Calculated properties

Sc2InAl3N6 (P-3m1) | r²SCAN | lattice constant a 3.051 Å | lattice constant c 14.95 Å | density 5.093 g/cm³ | mean distance to the nearest neighbour 2.123 Å
Li2AgIn (F-43m) | r²SCAN | lattice constant a 6.544 Å | density 5.607 g/cm³ | mean distance to the nearest neighbour 2.834 Å; vs observed: a = 6.58 Å (X-ray powder diffraction)
AlB2-type ScB2 (P6/mmm) | r²SCAN | lattice constant a 3.143 Å | lattice constant c 3.524 Å | density 3.666 g/cm³ | mean distance to the nearest neighbour 2.053 Å | mean distance from Sc to its 12 nearest neighbours 2.530 Å; vs observed: a = 3.146, c = 3.518 Å (hexagonal), density = 3.65 g/cm³
Ta2Co (I4/mcm), +1% (110) biaxial strain | r²SCAN | lattice constant a 6.076 Å | lattice constant c 5.015 Å | density 15.10 g/cm³ | mean distance to the nearest neighbour 2.570 Å | shortest distance from Co to its first shell of neighbours 2.508 Å | longest distance from Co to its first shell of neighbours 2.616 Å; vs observed: unstrained Ta2Co (I4/mcm): a = 6.116, c = 4.969 Å (diffraction)
Na2LiN9 (C2/m) | PBEsol | lattice constant a 5.992 Å | lattice constant b 10.63 Å | lattice constant c 5.133 Å | density 1.899 g/cm³ | mean distance to the nearest neighbour 1.482 Å | β of the conventional cell 106.9 °
Ba2SrSeO6 (Fm-3m) | r²SCAN | lattice constant a 8.378 Å | density 6.067 g/cm³ | mean distance to the nearest neighbour 2.101 Å
HfTi2C3 (P-3m1), at 5 GPa | PBEsol | lattice constant a 3.645 Å | lattice constant c 13.01 Å | density 6.884 g/cm³ | mean distance to the nearest neighbour 2.092 Å | shortest distance from Ti to its first shell of neighbours 2.083 Å | longest distance from Ti to its first shell of neighbours 2.194 Å
Mg2CaI6 (C2/m) | r²SCAN+rVV10 | lattice constant a 18.45 Å | lattice constant b 4.247 Å | lattice constant c 8.595 Å | density 4.302 g/cm³ | mean distance to the nearest neighbour 2.951 Å | β of the conventional cell 103.0 °
Ga2Se5 (C2/m) | r²SCAN+D3(BJ) | lattice constant a 12.47 Å | lattice constant b 3.781 Å | lattice constant c 9.121 Å | density 5.087 g/cm³ | mean distance to the nearest neighbour 2.420 Å | β of the conventional cell 125.8 °
InGa2Al3As4Sb2 (Cm) | r²SCAN | lattice constant a 15.50 Å | lattice constant b 4.167 Å | lattice constant c 9.956 Å | density 4.717 g/cm³ | mean distance to the nearest neighbour 2.511 Å | β of the conventional cell 105.9 °
VCu3Zn2 (P4/mmm) | r²SCAN | lattice constant a 2.608 Å | lattice constant c 10.94 Å | density 8.314 g/cm³ | mean distance to the nearest neighbour 2.580 Å | mean distance from V to its 12 nearest neighbours 2.619 Å
CdCoOS (P4/nmm) | PBEsol | lattice constant a 3.728 Å | lattice constant c 8.380 Å | density 6.257 g/cm³ | mean distance to the nearest neighbour 2.183 Å
Na4Br3I (Pm-3m) | HSE06 | lattice constant a 6.137 Å | density 3.294 g/cm³ | mean distance to the nearest neighbour 3.069 Å | mean distance from Na to its 6 nearest neighbours 3.069 Å
B3As2Sb (I-4m2), at 5 GPa | r²SCAN | lattice constant a 3.452 Å | lattice constant c 14.70 Å | density 5.765 g/cm³ | mean distance to the nearest neighbour 2.094 Å | shortest distance from B to its first shell of neighbours 2.071 Å | longest distance from B to its first shell of neighbours 2.201 Å
Nb6Cr (C2/m), -0.5% strain applied along the [100] axis | r²SCAN | lattice constant a 10.18 Å | lattice constant b 3.241 Å | lattice constant c 7.352 Å | density 8.461 g/cm³ | mean distance to the nearest neighbour 2.725 Å | shortest distance from Nb to its first shell of neighbours 2.680 Å
Bi2VSbO8 (I-4), under 5 GPa | r²SCAN | lattice constant a 5.196 Å | lattice constant c 11.35 Å | density 7.790 g/cm³ | mean distance to the nearest neighbour 1.898 Å | shortest distance from Bi to its first shell of neighbours 2.349 Å | longest distance from Bi to its first shell of neighbours 2.508 Å
NiAu2In4 (R-3m) | r²SCAN | lattice constant a 4.280 Å | lattice constant c 28.34 Å | density 10.10 g/cm³ | mean distance to the nearest neighbour 2.664 Å
InGaZnO4 (R3m), -3% biaxial strain in the (11-20) plane | r²SCAN | lattice constant a 3.275 Å | lattice constant c 25.03 Å | density 6.524 g/cm³ | mean distance to the nearest neighbour 1.956 Å | shortest distance from In to its first shell of neighbours 2.141 Å | longest distance from In to its first shell of neighbours 2.203 Å; vs observed: InGaZnO4 (amorphous): density = 5.9 g/cm³ (film, X-ray reflectivity)
Sc2SiGeSe6 (R3), -3% biaxial strain in the (0001) plane | r²SCAN+D3(BJ) | lattice constant a 6.330 Å | lattice constant c 20.29 Å | density 4.703 g/cm³ | mean distance to the nearest neighbour 2.377 Å | shortest distance from Sc to its first shell of neighbours 2.696 Å | longest distance from Sc to its first shell of neighbours 2.730 Å
Fe6BGe2 (P-62m) | r²SCAN | lattice constant a 6.294 Å | lattice constant c 2.984 Å | density 7.966 g/cm³ | mean distance to the nearest neighbour 2.262 Å | mean distance from Ge to its 9 nearest neighbours 2.477 Å
SrW2O6 (C2/m), -1% (001) biaxial strain | HSE06 | lattice constant a 5.023 Å | lattice constant b 8.715 Å | lattice constant c 5.698 Å | density 7.360 g/cm³ | mean distance to the nearest neighbour 1.958 Å | shortest distance from O to its first shell of neighbours 1.868 Å
1T-TaS2 (P-3m1), +1.2% biaxial strain in the (0001) plane | r²SCAN+D3(BJ) | lattice constant a 3.403 Å | lattice constant c 5.894 Å | density 6.884 g/cm³ | mean distance to the nearest neighbour 2.472 Å | shortest distance from S to its first shell of neighbours 2.472 Å | longest distance from S to its first shell of neighbours 2.472 Å; vs observed: unstrained TaS2 (1T, P-3m1): a = 3.36, c = 5.9 Å (298 K, powder X-ray diffraction); unstrained TaS2 (1s, P-3m1): density = 7.16 g/cm³ (x-ray)
Ag7Sn (Fm-3m), +1% (111) biaxial strain | r²SCAN | lattice constant a 8.352 Å | density 9.963 g/cm³ | mean distance to the nearest neighbour 2.936 Å | shortest distance from Ag to its first shell of neighbours 2.936 Å | longest distance from Ag to its first shell of neighbours 2.970 Å | strain normal to the (111) plane -0.755 %
1T-PtS2 (P-3m1) | r²SCAN+D3(BJ) | lattice constant a 3.552 Å | lattice constant c 5.089 Å | density 7.742 g/cm³ | mean distance to the nearest neighbour 2.387 Å | mean distance from S to its 3 nearest neighbours 2.387 Å; vs observed: a = 3.54, c = 5.02 Å (CdI2 type (C6)), density = 7.85 g/cm³ (300 K)